{"formula": "β-gallium oxide (100)", "case": "18.2 Å film", "xc": "PBE+D4", "remark": "doubtful: it includes the strain energy of another functional's geometry", "γ_surf [J m-2]": 0.9}
{"formula": "D022 TaPd3 (100)", "case": "3.9 Å film", "xc": "PBE", "density of states N(E) averaged over approximately E_F ± 0.2 eV [states/eV per atom]": 1.176}
{"formula": "epsilon-cobalt monosilicide", "case": "Ge atom occupying a Si lattice site, 1 in 16", "xc": "LAK", "computed HOMO-LUMO gap [eV]": 0.000}
{"formula": "Mo2RuCo", "sg": "P4/mmm, #123", "case": "neutral Ru-on-Mo antisite defect, 32-atom cell", "xc": "r²SCAN", "density of states N(E) averaged over approximately E_F ± 0.4 eV [states/eV per atom]": 0.872}
{"formula": "MoSTe", "case": "neutral Te-on-S antisite defect in a sheet, 36-atom cell", "xc": "HSE06", "remark": "doubtful", "ionization energy [eV]": 4.9}
{"formula": "theta-alumina", "xc": "LDA", "mean atomic volume [Å^3/atom]": 9, "expt.": "volume 9.37 Å³/atom (diffraction)"}
{"formula": "ordered Hf0.75Zr0.25Se2", "sg": "P-3m1, #164", "xc": "MACE-MPA-0+D3(BJ) (machine-learned potential)", "formation enthalpy [eV/atom]": -1.4}
{"formula": "Si2N2O", "case": "(110) film, about 9 Å thick", "xc": "PBE", "ionization energy [eV]": 6.7}
{"formula": "Cs2Au2Br3Cl3", "sg": "Fmm2", "case": "(110) surface, 12.0 Å film", "xc": "PBE", "slab thickness d between the centres of the outermost atoms [Å]": 11.18}
{"formula": "In2PSb", "sg": "R3m", "xc": "PW91", "Hill-averaged shear modulus G_H [GPa]": 22.63, "Hill-averaged Young's modulus [GPa]": 58.17, "elastic stiffness coefficient c11 [GPa]": 77.84, "elastic stiffness coefficient c12 [GPa]": 29.95, "elastic stiffness coefficient c13 [GPa]": 25.75, "elastic stiffness coefficient c33 [GPa]": 88.19}
{"formula": "TiNbCN", "sg": "R3m, #160", "xc": "r²SCAN", "density of states N(E) averaged over approximately E_F ± 0.4 eV [states/eV per atom]": 0.333}
{"formula": "ordered Pd2Ge0.5Si0.5", "sg": "P-6, #174", "case": "neutral missing Si atom (site 1 of 2), 36-atom cell, from the pure elements", "xc": "PBEsol", "E_form [eV]": 3.3}
{"formula": "Hf2ZrTiS8", "sg": "P2/m", "case": "sheet, 1 layer", "xc": "HSE06", "ionization energy [eV]": 6.8}
{"formula": "indium monosulfide", "sg": "C2/m, #12", "case": "nanosheet, 1 layer", "xc": "PBE+D3(BJ)", "cleavage energy E_cl [J m-2]": 0.5}
{"formula": "ordered Hf0.5Zr0.5O2 (100)", "sg": "I-4m2, #119", "case": "4.0 Å film", "xc": "PBE", "conduction band minimum below the vacuum level [eV]": 2.9}
{"formula": "tetragonal silicon disulfide", "sg": "I-42d, #122", "case": "neutral missing S atom, 24-atom cell", "xc": "PBEsol", "computed max. energy gap near E_F [eV]": 2.471, "computed HOMO-LUMO gap [eV]": 2.471}
{"formula": "BaPbSn2F8", "sg": "C2/m, #12", "xc": "rev-vdW-DF2", "computed direct gap E_g,dir [eV]": 3.994}
{"formula": "SrCaPb6", "sg": "P4/mmm", "xc": "r²SCAN", "remark": "doubtful", "density of states N(E) averaged over approximately E_F ± 0.4 eV [states/eV per atom]": 0.431}
{"formula": "Bi2Sb4Se2Te7", "sg": "P1", "case": "Ge substituting for Bi (next to 2 Se and 4 Te), 1 in 4", "xc": "PBEsol", "remark": "doubtful", "substitution energy [eV]": 0.5}
{"formula": "TaW3Si8", "sg": "P4/mmm, #123", "xc": "vdW-DF-cx", "density of states N(E) averaged over approximately E_F ± 0.4 eV [states/eV per atom]": 0.224}
{"formula": "MgCdIn4O8", "sg": "F-43m, #216", "case": "neutral Mg-on-In antisite defect, 28-atom cell", "xc": "LDA", "computed max. energy gap near E_F [eV]": 1.505, "computed HOMO-LUMO gap [eV]": 0.000}
{"formula": "h-BN-type magnesium oxide (11-20)", "case": "3.5 Å film", "xc": "HSE06@PBE", "ionization energy [eV]": 6.8, "expt.": "MgO (Fm-3m): ionisation energy 9.1 eV (UPS)"}
{"formula": "6H-zinc sulfide", "sg": "P63mc, #186", "case": "Li atom occupying a Zn lattice site (site 2 of 3), 1 in 18", "xc": "PBEsol", "remark": "doubtful", "net spin magnetization integrated over the cell [μ_B]": 0.181, "largest local magnetic moment (spin contribution) [μ_B]": 0.024}
{"formula": "IrCo2Pt", "sg": "I-4m2, #119", "xc": "PBEsol", "mean atomic volume [Å^3/atom]": 13}
{"formula": "Lu2IrAgBi2", "sg": "R3m, #160", "xc": "PBE", "unit cell dimension a [Å]": 4.757, "lattice parameter c [Å]": 23.27}
{"formula": "platinum digermanide (010)", "sg": "Pnnm, #58", "case": "12.4 Å film", "xc": "LDA", "electron work function [eV]": 4.8}
{"formula": "carbon (111)", "sg": "Fd-3m, #227", "case": "22.7 Å film, hydrogen-capped", "xc": "PBE", "slab thickness between the outermost non-H nuclei [Å]": 21.11, "d_min (non-H atoms only) [Å]": 1.538}
{"formula": "HfTaTe4", "sg": "P-3m1, #164", "case": "Bi atom occupying a Hf lattice site, 1 in 4", "xc": "PBE+D3(BJ)", "substitution energy [eV]": 3.3}
{"formula": "Fe2Co3", "sg": "I4/mmm, #139", "case": "Zn atom occupying a Fe lattice site, 25% Zn", "xc": "PBE", "density of states N(E) averaged over approximately E_F ± 0.4 eV [states/eV per atom]": 0.788, "spin polarisation in the vicinity of the Fermi level [%]": -57.42, "net spin magnetization integrated over the cell [μ_B]": 17.82, "largest local magnetic moment (spin contribution) [μ_B]": 2.726}
{"formula": "Mg5Au (10-10)", "sg": "R32, #155", "case": "7.7 Å film", "xc": "r²SCAN", "electron work function [eV]": 3.7}
{"formula": "Sn2GeSiO8", "sg": "Pmmm", "xc": "rigid-ion Morse (force field)", "mean atomic volume [Å^3/atom]": 10}
{"formula": "ordered In0.5Ga0.5Se", "sg": "R3m, #160", "case": "nanosheet, 4 layers", "xc": "PBE+D3(BJ)", "remark": "doubtful", "ionization energy [eV]": 5.0}